Crystal, Symmetry, System, lab value, Functional, Remark, Result
YSc₂InN₄, I-4m2, "biaxial ε_∥ = +1.5%, (001) plane", -, GW (G₀W₀@PBE), -, calculated E_g 1.56 eV
Heusler Co₂MnSb, Fm-3m, -, -, LDA, -, mean Fermi speed 2.521 10⁵ m/s; G_H 42.73 GPa; Hill-averaged Young's modulus 119.6 GPa; stiffness matrix element C11 208.4 GPa; stiffness matrix element C12 193.8 GPa; stiffness matrix element C44 110.0 GPa
CoCu, P-6m2, -, -, WC, -, magnetization M 0.78 μB per atom
C15 yttrium dialuminide, -, "biaxial ε_∥ = -0.5%, (001) plane", -, PW91, -, volume 20.2 Å³/atom
TaW, Cmmm, "biaxial ε_∥ = -2.4%, (100) plane", -, r2SCAN, -, mean density of states in a window of roughly ±0.2 eV centred on E_F 0.637 states/eV per atom; mean Fermi speed 7.129 10⁵ m/s
TiSiO₄ (titanium orthosilicate), F-43m, -, -, r2SCAN, -, average electron effective mass 4.03 m_0
Sc₂CH₂, I-4m2, -, -, PET-OMAD-S (machine-learned potential), doubtful: the cell is unstable against strain in DFT, stiffness matrix element C11 88.22 GPa; stiffness matrix element C12 37.56 GPa; stiffness matrix element C13 43.94 GPa; stiffness matrix element C33 101.0 GPa; stiffness matrix element C44 -19.46 GPa
FeMg₃S₈, R-3, -, -, PBEsol, -, volume 16.8 Å³/atom
La₂PtAuAl₆, Cm, at p = 2 GPa, -, PBE, doubtful, mean density of states in a window of roughly ±0.2 eV centred on E_F 0.372 states/eV per atom
SnSiO₄, P2₁/c, -, -, GW (G₀W₀@PBE), -, calculated E_g 4.15 eV
C3Si3N8, Pm, -, -, PBEsol, -, C-site bond length averaged over the 4 nearest neighbours 1.552 Å
Pt5Pd3Si8, Pm, at 3 GPa, -, PBEsol, -, unit-cell edge length a 5.531 Å; unit cell dimension b 3.542 Å; unit-cell parameter c 11.88 Å; ρ 10.84 g/cc; average nearest-neighbor distance ⟨d_NN⟩ 2.419 Å; minimum first-shell distance around Pd 2.414 Å
WMo₃S₈, Pmm2, "biaxial ε_∥ = +2%, (010) plane", -, SevenNet-0+D3(BJ) (machine-learned potential), -, volume 17.7 Å³/atom
Ga3PAsSb, P3m1, -, -, PET-OMAD-S (machine-learned potential), -, B_0 61 GPa
NbW2MoSe8, Imm2, "+2.25% biaxial strain in the (010) plane, other dimensions held", -, optB88-vdW, doubtful, mean density of states in a window of roughly ±0.4 eV centred on E_F 0.276 states/eV per atom
CdZnSe₂, R-3m, -, -, PBE, doubtful, mean density of states in a window of roughly ±0.2 eV centred on E_F 0.224 states/eV per atom
GaScO₃, R-3c, -, -, PBE, -, B_0 143 GPa
Ti₃Co₃Ge₂Si, P-62m, "biaxial ε_∥ = -1%, (0001) plane", -, PBEsol, "doubtful: the average over energy may be far from the value at the Fermi level itself, and can even change the other way", mean density of states in a window of roughly ±0.2 eV centred on E_F 0.776 states/eV per atom
Mn₂CoPdNi₄, Pmmm, -, -, PBEsol, -, ρ 9.368 g/cc; average nearest-neighbor distance ⟨d_NN⟩ 2.471 Å; unit-cell edge length a 3.555 Å; unit cell dimension b 3.597 Å; unit-cell parameter c 7.070 Å; Co-site bond length averaged over the 12 nearest neighbours 2.482 Å
Ni₂PAs, P-6m2, "biaxial ε_∥ = +3%, (0001) plane", -, BLYP, -, mean density of states in a window of roughly ±0.2 eV centred on E_F 0.696 states/eV per atom; elastic strain energy 14.54 meV atom⁻¹; average in-plane stress (tensile positive) 5.189 GPa
Ta₃Mo₃Ga₂C₄, P3m1, -, -, PET-OMat-S (machine-learned potential), -, stiffness matrix element C44 146.3 GPa
Li₄NbO₄, I4/m, "biaxial ε_∥ = +1%, (001) plane", -, PBEsol, -, strain perpendicular to the (001) plane -0.814 %
NbAg, P-6m2, -, -, PBEsol, -, mean density of states in a window of roughly ±0.2 eV centred on E_F 0.801 states/eV per atom; mean Fermi speed 5.521 10⁵ m/s
NiFe, R-3m, -, "NiFe (alloy, Fm-3m): ordered moment 2.6 μB (for Fe, neutron diffuse scattering)", PBEsol, -, mean density of states in a window of roughly ±0.2 eV centred on E_F 1.136 states/eV per atom; DOS spin polarization near E_F -56.11 %; largest on-site spin moment 2.603 μ_B
MgEu₅Sb₃, P6₃/mcm, -, -, PBE+U, -, volume 32.6 Å³/atom
hcp palladium, P6₃/mmc, [1-100]–[0001] shear strain: +4.5%, -, r2SCAN, -, minimum optical phonon frequency ω_min at the Γ point (imaginary modes negative) 57.74 cm-1
Nb2Mo, P-3m1, -, -, PET-OMAD-S (machine-learned potential), -, G_H 47.85 GPa; Hill-averaged Young's modulus 131.8 GPa; stiffness matrix element C11 242.4 GPa; stiffness matrix element C12 141.8 GPa; stiffness matrix element C13 159.0 GPa; stiffness matrix element C33 209.2 GPa
MgNb2O6, Cmmm, -, "MgNb2O6 (magnocolumbite, Pbcn): density 4.99 g/cm³", PBEsol, -, ρ 4.950 g/cc; average nearest-neighbor distance ⟨d_NN⟩ 1.944 Å; unit-cell edge length a 6.599 Å; unit cell dimension b 6.721 Å; unit-cell parameter c 9.260 Å
MgMnO2, P3m1, -, -, PET-OMat-S (machine-learned potential), not the ground state; without LO-TO splitting, highest phonon wavenumber at q = 0 (without LO–TO splitting) 496 cm-1
MnTiO2Br2, Pmm2, +2% uniaxial strain along [100], -, rev-vdW-DF2, -, "largest on-site spin moment 4.313 μ_B; elastic strain energy 2.632 meV atom⁻¹; uniaxial stress (+ tensile, − compressive) 2.336 GPa"
beta-silicon nitride, -, at p = 2 GPa, "Si3N4 (P63/m) at ambient pressure: volume 10.39 Å³/atom (200 K, diffraction)", GFN1-xTB (tight binding), -, volume 11.2 Å³/atom
ThIr2Si2, P4/nmm, -1.5% biaxial strain in the (001) plane, -, rev-vdW-DF2, doubtful, mean density of states in a window of roughly ±0.2 eV centred on E_F 0.514 states/eV per atom